DFT results

When Co3Cu in P4/mmm is calculated with WC, the net magnetization is 1.2 Bohr magnetons per atom.

We ran HSEsol on ordered Cd0.5Hg0.5Se in R3m and found that its calculated minimum direct band gap is 0.409 eV.

We ran PW91 on AuCu2Sn3 in P-3m1 and found that its near-Fermi-level density of states (DOS, window half-width ≈ 0.4 eV) is 0.350 states/eV per atom.

When AlInPSb in P-4m2 is calculated with MACE-MPA-0 (machine-learned potential), the V/N is 28 Å³/atom.

When CaF6Sr2 in Immm is calculated with SevenNet-l3i5 (machine-learned potential), the bulk modulus B_0 is 74 GPa.

When 4H-germanium in P63/mmc ((0001)-plane biaxial strain: +1.2%) is calculated with PET-OMat-S (machine-learned potential), the wavenumber of the lowest-lying optical phonon at the Brillouin zone centre (negative if imaginary) is 47.12 cm-1.

As measured, LaFeO3 (Pnma) at ambient pressure has an ordered moment of 4.65 μB (for Fe, 43 K, neutron powder diffraction). When lanthanum iron oxide (LaFeO3) in R-3c (at 3 GPa) is calculated with PBEsol, the spin polarization near E_F is -60.37 % and the maximum site-projected spin moment is 2.477 Bohr magnetons.

When AgB2C2In in P-3m1 is calculated with PET-OMat-S (machine-learned potential), the ΔE_f is 0.4 eV/atom.

When O6Si2Zr in C222 ((010)-plane biaxial strain: +4.5%) is calculated with PBE0, the calculated VBM–CBM gap is 7.0 eV.

Experiment gives NaSbO3 (brizziite, R-3) a density of 4.82 g/cm³ (specific gravity). When sodium metaantimonate (NaSbO3) in P4/mbm is calculated with r2SCAN, the crystal density is 5.564 g/cm^3, the avg. NN distance r_NN is 2.063 angstrom, the lattice parameter a is 5.402 angstrom, the unit-cell edge length c is 3.943 angstrom and the d_min(Na–any atom) is 2.432 angstrom.

We ran PBE on Br2Cs3O2Rb3 in Fmmm ((001)-plane biaxial strain: -1.5%) and found that its V/N is 37 Å³/atom.

When InN (P63mc) is measured, the volume is 15.39 Å³/atom (diffraction). We ran PBE on InN in F-43m and found that its V/N is 16 Å³/atom.

We ran PBE on yttrium orthotantalate (YTaO4) in P-4m2 (at 4.5 GPa) and found that its hole eff. mass (directional harmonic avg.) is 1.290 m₀.

When WTiSi2 in P-6m2 is calculated with PBE, the wavenumber of the lowest-lying optical phonon at the Brillouin zone centre (negative if imaginary) is 158.7 cm-1.

When AlKO6Ti2 in Pmm2 is calculated with r2SCAN, the calculated VBM–CBM gap is 3.7 eV.

We ran MS2 on B2Cr5Si in I4/mcm and found that its near-Fermi-level density of states (DOS, window half-width ≈ 0.4 eV) is 0.867 states/eV per atom.